First-principles data

Task: estimate the HSE06 result for Al4NP3 [#8].
Answer: calculated widest band gap in the vicinity of the Fermi level 1.272 eV and calculated gap between the highest occupied and lowest unoccupied levels 1.272 eV

Q: What does r2SCAN give for Hg at the Ag position (site 2 of 2) in MgAg2SnSe4 [#82] (site fraction 1/8)?
A: The calculated widest band gap in the vicinity of the Fermi level is 0.465 eV and the calculated gap between the highest occupied and lowest unoccupied levels is 0.000 eV.

Q: What does WC give for Br substituting for Se (next to 3 Mg and 1 Zn) in MgCd2ZnSe4 [P3m1] (1 in 16)?
A: The calculated widest band gap in the vicinity of the Fermi level is 0.628 eV and the calculated gap between the highest occupied and lowest unoccupied levels is 0.000 eV.

Q: What does GW (G0W0 from r2SCAN) give for Br at the Cl position in ZnN4H8Cl2 [#12] (site fraction 1/6)?
A: The calculated widest band gap in the vicinity of the Fermi level is 7.101 eV and the calculated gap between the highest occupied and lowest unoccupied levels is 7.101 eV.

Q: What does evGW@r2SCAN give for Ga at the Al position (site 2 of 2) in Sc3InAl2N6 [#6] (site fraction 1/8)?
A: The calculated widest band gap in the vicinity of the Fermi level is 2.569 eV and the calculated gap between the highest occupied and lowest unoccupied levels is 2.569 eV.

Q: What does sX-LDA give for As substituting for P (8-fold site) in K2P3 [Fmmm] (8.33% As) (remark: doubtful)?
A: The calculated widest band gap in the vicinity of the Fermi level is 0.966 eV.

Q: What does r2SCAN give for a neutral Ge vacancy (site 2 of 2) in SnGe2Si3N8 [Pm] (28-atom cell)?
A: The calculated widest band gap in the vicinity of the Fermi level is 1.404 eV and the calculated gap between the highest occupied and lowest unoccupied levels is 0.083 eV.

Q: What does r2SCAN+D3(BJ) give for Sr2BN2F [#62]?
A: The calculated widest band gap in the vicinity of the Fermi level is 3.076 eV and the calculated gap between the highest occupied and lowest unoccupied levels is 3.076 eV.

Q: What does MS0 give for Rh at the Zn position in B1 ZnO (site fraction 1/16) (remark: doubtful)?
A: The calculated widest band gap in the vicinity of the Fermi level is 0.674 eV.
Experimentally, undoped ZnO (hexagonal) has a band gap of 3.3 eV (4 K, direct).

Task: estimate the HSE06 result for Li at the Zn position (site 2 of 2) in CdHg4Zn3Te8 [#35] (site fraction 1/6).
Answer: calculated widest band gap in the vicinity of the Fermi level 0.923 eV and calculated gap between the highest occupied and lowest unoccupied levels 0.000 eV

Q: What does optPBE-vdW give for Ca6Sn2O [#225]?
A: The calculated widest band gap in the vicinity of the Fermi level is 0.275 eV and the calculated gap between the highest occupied and lowest unoccupied levels is 0.275 eV.

Task: estimate the HISS result for Lu at the Mo position in scheelite-type CaMoO4 (25% Lu-doped) (remark: doubtful).
Answer: calculated widest band gap in the vicinity of the Fermi level 1.703 eV
Experiment gives undoped CaMoO4 (tetragonal scheelite, I41/a) a band gap of 4.5 eV (single crystal, optical absorption).

Task: estimate the DD-r2SCANH result for beta-AgAlO2.
Answer: calculated widest band gap in the vicinity of the Fermi level 3.537 eV and calculated gap between the highest occupied and lowest unoccupied levels 3.537 eV
In the lab, it shows a band gap of 2.95 eV (orthorhombic β).

Task: estimate the HISS result for Ni at the Zn position in ilmenite-type ZnTiO3 (25% Ni-doped).
Answer: calculated widest band gap in the vicinity of the Fermi level 5.313 eV, calculated gap between the highest occupied and lowest unoccupied levels 5.313 eV, M_tot per cell 2 Bohr magnetons and maximum atom-resolved spin moment 1.771 Bohr magnetons
Experiment gives undoped ZnTiO3 (R-3) a band gap of 3.1 eV.

Q: What does revM11 give for Al substituting for B in LaBS3 [C2/m] (1 in 8)?
A: The calculated widest band gap in the vicinity of the Fermi level is 8.114 eV and the calculated gap between the highest occupied and lowest unoccupied levels is 8.114 eV.
Experiment gives undoped LaBS3 (Pna21) a band gap of 3.18 eV.

Q: What does HSE06 give for a neutral Se-on-Pb antisite in Cs2SrPb2Se4 [#12] (simulation box of 27 atoms)?
A: The calculated widest band gap in the vicinity of the Fermi level is 1.835 eV and the calculated gap between the highest occupied and lowest unoccupied levels is 1.835 eV.

Task: estimate the GW (G0W0 from r2SCAN) result for diaboleite (H4Pb2CuO4Cl2).
Answer: calculated widest band gap in the vicinity of the Fermi level 3.522 eV and calculated gap between the highest occupied and lowest unoccupied levels 3.522 eV

Task: estimate the HISS result for a sheet of VPt3S2Se6.
Answer: calculated widest band gap in the vicinity of the Fermi level 1.418 eV, calculated gap between the highest occupied and lowest unoccupied levels 1.418 eV and maximum atom-resolved spin moment 1.328 Bohr magnetons

Task: estimate the LDA result for Al2B3N5 [#119].
Answer: calculated widest band gap in the vicinity of the Fermi level 2.451 eV and calculated gap between the highest occupied and lowest unoccupied levels 2.451 eV

Q: What does rSCAN give for beta-Y2Si2O7 [#12]?
A: The calculated widest band gap in the vicinity of the Fermi level is 5.401 eV and the calculated gap between the highest occupied and lowest unoccupied levels is 5.401 eV.

Task: estimate the PBEsol0 result for In4Ga3P2As5 [#160].
Answer: calculated widest band gap in the vicinity of the Fermi level 1.028 eV and calculated gap between the highest occupied and lowest unoccupied levels 1.028 eV

Task: estimate the HLE17 result for a neutral O interstitial in BeH2 [#122] (simulation box of 48 atoms).
Answer: calculated widest band gap in the vicinity of the Fermi level 6.830 eV and calculated gap between the highest occupied and lowest unoccupied levels 6.830 eV

Task: estimate the PBEsol result for ZnSiO3 [#160].
Answer: calculated widest band gap in the vicinity of the Fermi level 2.022 eV and calculated gap between the highest occupied and lowest unoccupied levels 2.022 eV

Q: What does B3LYP give for a neutral S vacancy (3-fold site) in ZrSnS2Se2 [Cc] (24-atom cell)?
A: The calculated widest band gap in the vicinity of the Fermi level is 0.868 eV and the calculated gap between the highest occupied and lowest unoccupied levels is 0.868 eV.

Task: estimate the PBEsol result for Si at the Al position (site 1 of 4) in Al7P6As [#44] (site fraction 1/14).
Answer: calculated widest band gap in the vicinity of the Fermi level 1.223 eV and calculated gap between the highest occupied and lowest unoccupied levels 0.000 eV

Task: estimate the DD-r2SCANH result for PtS2 [#227].
Answer: calculated widest band gap in the vicinity of the Fermi level 2.096 eV and calculated gap between the highest occupied and lowest unoccupied levels 2.096 eV
In the lab, PtS2 (P-3m1) shows a band gap of 0.95 eV (layer-type structure).

Q: What does HSE06 give for a neutral Sb-on-Te antisite (site 2 of 3) in a sheet of Sb4STe5 (simulation box of 40 atoms)?
A: The calculated widest band gap in the vicinity of the Fermi level is 0.856 eV and the calculated gap between the highest occupied and lowest unoccupied levels is 0.000 eV.

Q: What does PBEsol give for Cu substituting for Si in Mg2SiO4 [Cmc21] (1 in 6) (remark: doubtful: the cell isn't fully relaxed)?
A: The calculated widest band gap in the vicinity of the Fermi level is 3.958 eV and the calculated gap between the highest occupied and lowest unoccupied levels is 0.250 eV.
As measured, undoped Mg2SiO4 (forsterite, Pnma) has a band gap of 8.7 eV (300 K, normal-incidence specular reflectance).

Q: What does r2SCAN+rVV10 give for Pb at the Ag position in AgCuAsO4 [#82] (site fraction 1/4)?
A: The calculated widest band gap in the vicinity of the Fermi level is 0.773 eV and the calculated gap between the highest occupied and lowest unoccupied levels is 0.000 eV.

Q: What does DD-RSH-CAM give for Ga at the Pb position (site 1 of 2) in MgPb4Se5 [#12] (site fraction 1/12) (remark: doubtful: a missing or small moment may come from starting with too little spin, or none)?
A: The calculated widest band gap in the vicinity of the Fermi level is 0.331 eV, the calculated gap between the highest occupied and lowest unoccupied levels is 0.000 eV, the M_tot per cell is 0.000 Bohr magnetons and the maximum atom-resolved spin moment is 0.000 Bohr magnetons.

Task: estimate the HSE06 result for Hg substituting for Li in LiVN2 [I-42d] (1 in 8) (remark: doubtful: the moment doesn't fit the electron count, so bands are partly filled on this k-mesh).
Answer: calculated widest band gap in the vicinity of the Fermi level 1.769 eV, calculated gap between the highest occupied and lowest unoccupied levels 0.000 eV, M_tot per cell 0.750 Bohr magnetons and maximum atom-resolved spin moment 0.229 Bohr magnetons

Task: estimate the r2SCAN result for Mg at the Na position (site 1 of 2) in KNa2LaCl6 [#146] (site fraction 1/6).
Answer: calculated widest band gap in the vicinity of the Fermi level 5.037 eV and calculated gap between the highest occupied and lowest unoccupied levels 0.036 eV